Computed values

crystal, space group, system, functional, remark, maximum zone-center phonon frequency (no LO-TO splitting) [1/cm], lab value
PtPd2Al, P4/mmm, -, r2SCAN, without LO-TO splitting, 233, -
platinum sulfide (PtS), P4₂/mmc, -1.6% equibiaxial strain in (110), PBEsol, without LO-TO splitting, 486, -
rhombohedral MoS₂, -, pressure: 4 GPa, rev-vdW-DF2, without LO-TO splitting, 464, "MoS2 (P63/mmc) at ambient pressure: highest zone-centre phonon 470 cm⁻¹ (300 K, infrared reflectivity)"
KLiIn2Se4, I-4, -, r2SCAN, without LO-TO splitting, 219, -
potassium lithium zinc selenide (KLiZnSe₂), I4̄m2, -, SOGGA, without LO-TO splitting, 387, -
Nb₃Au intermetallic, Pm3̄n, "+3% biaxial strain parallel to (111), zero out-of-plane strain", PBEsol, without LO-TO splitting, 203, -
sodium indium iodide (NaIn₂I₃), Immm, -, r2SCAN, without LO-TO splitting, 129, -
barium iridium fluoride (BaIrF₆), R3̄m, -0.75% equibiaxial strain in (112̄0), SevenNet-l3i5 (machine-learned potential), without LO-TO splitting, 579, -
Rb₄ClBr₃, Pm3̄m, +2.4% axial strain along [110] at fixed cross-section, PBEsol+D3(BJ), without LO-TO splitting, 113, -
SrV2O6, C2/m, -, PBEsol, without LO-TO splitting, 906, -
Cu₂SbTe, P6̄m2, -, MACE-MPA-0 (machine-learned potential), without LO-TO splitting, 147, -
aluminum chloride (AlCl₃), R3̄, pressure: 3 GPa, r2SCAN+D3(BJ), without LO-TO splitting, 459, -
molybdenum chloride (MoCl₆), P3̄1m, pressure: 1.5 GPa, r2SCAN+D3(BJ), without LO-TO splitting, 397, -
titanium copper boride (TiCuB), Cmcm, -0.75% equibiaxial strain in (001), PBEsol, without LO-TO splitting, 864, -
Ru2Cu2Zn3Cd, Fmmm, +1% biaxial strain in the (001) plane, PBEsol, without LO-TO splitting, 285, -
NaCuO, I4/mmm, -, r2SCAN, without LO-TO splitting, 605, -
Rb2TaSBr5, I4mm, -, PET-OMat-S+D3(BJ) (machine-learned potential), without LO-TO splitting, 466, -
Ta₅Pt₂ intermetallic, I4/mmm, -, r2SCAN, without LO-TO splitting, 176, -
GaAl2BP4, P3m1, -, HSE06, without LO-TO splitting, 716, -
Pb₄SSe₂Te, R3m, -1.5% equibiaxial strain in (112̄0), GFN1-xTB (tight binding), without LO-TO splitting, 275, -
CrO, P42/mmc, -, PBEsol, not the ground state; without LO-TO splitting, 638, -
NiSi2, Fm-3m, -0.75% biaxial strain in the (110) plane, CHGNet 0.3.0 (machine-learned potential), without LO-TO splitting, 193, -
ilmenite-type MnSnO₃, -, -, rigid-ion Morse (force field), not the ground state; without LO-TO splitting, 734, -
Y₄Se₃SCl₄, Fmm2, strained +1.5% in shear between [100] and [001], PET-MAD-S 1.6+D3(BJ) (machine-learned potential), without LO-TO splitting, 276, -